Computed values

Crystal; Space group; Case; measured; Theory; Remark; Result
Ga2PSb; R3m; on the lattice of In2PSb; -; DFT (PBEsol); -; "mean distance to the nearest neighbour 2.586 Å; mean distance from the Ga site to its 4 nearest neighbours 2.687 Å"
Fe2Mn; Cmmm; +0.5% equibiaxial strain in (001); -; revPBE; -; "density of states within about 0.2 eV of the Fermi level 1.077 states/eV per atom; spin polarisation near the Fermi level 52.97 %; largest spin moment on one atom 2.337 μB"
MnP-type PtGe; Pnma; +0.75% equibiaxial strain in (001); -; DFT-LDA; -; "density of states within about 0.2 eV of the Fermi level 0.244 states/eV per atom; energy relative to the unstrained cell 1.298 meV/atom; mean in-plane stress, positive in tension 1.804 GPa"
La2ZnP2Te; P-6m2; +0.75% equibiaxial strain in (0001); -; PBE0@PBE; -; calculated band gap 2.64 eV
Bi2Mg2Ca; P-3m1; under uniaxial strain of +3% in the [0001] direction; unstrained Bi2Mg2Ca (P-3m1): hole mass = 0.46 m_e (single crystal, density-of-states mass from room-temperature Seebeck and Hall data); LDA (VWN); -; hole mass (harmonic mean over directions) 0.076 m_e
CuFeOS; P3m1; -; -; DFT (PBE); not the ground state; "density 4.731 g/cm³; mean distance to the nearest neighbour 2.082 Å; lattice constant a 3.425 Å; lattice constant c 5.787 Å; mean distance from the S site to its 4 nearest neighbours 2.238 Å"
Co3Ni2Si10; I4/mmm; -0.8% biaxial strain in the (110) plane; -; DFT (PBE); -; strain normal to the (110) plane 0.985 %
NaAsSeTe; R3m; -; -; HSE06@PBE; -; calculated band gap 1.42 eV
SnSiGe2; R3m; -; -; r2SCAN meta-GGA; -; density of states within about 0.2 eV of the Fermi level 0.022 states/eV per atom
LiCaSn2; F-43m; -; -; RPBE; -; formation energy -0.28 eV/atom
Na4MgTe2Cl2; I4/mmm; -0.75% uniaxial strain along [110]; -; SevenNet-l3i5 (machine-learned potential); -; "energy relative to the unstrained cell 0.133 meV/atom; uniaxial stress, positive in tension -0.219 GPa"
HgCdTe2; R3m; -; -; Stillinger-Weber (force field); -; "shear modulus (Hill average) 17.08 GPa; Young's modulus (Hill average) 45.17 GPa; elastic constant C11 67.39 GPa; elastic constant C12 31.20 GPa; elastic constant C13 28.83 GPa; elastic constant C33 69.61 GPa"
CoNi7SiGe7; Cm; +1.5% biaxial strain in the (100) plane; -; DFT (PBEsol); -; volume 13.1 Å³/atom
ScAgF4; R-3m; -; -; PET-MAD-S 1.6+D3(BJ) (machine-learned potential); without LO-TO splitting; highest zone-center phonon frequency 474 cm-1
TiZr4HfN6; Cm; -; -; DFT (PBE); -; density of states within about 0.4 eV of the Fermi level 0.300 states/eV per atom
CdHgSeTe; P3m1; fixed HgZnSeTe cell; -; PW91+U; -; calculated band gap 0.00 eV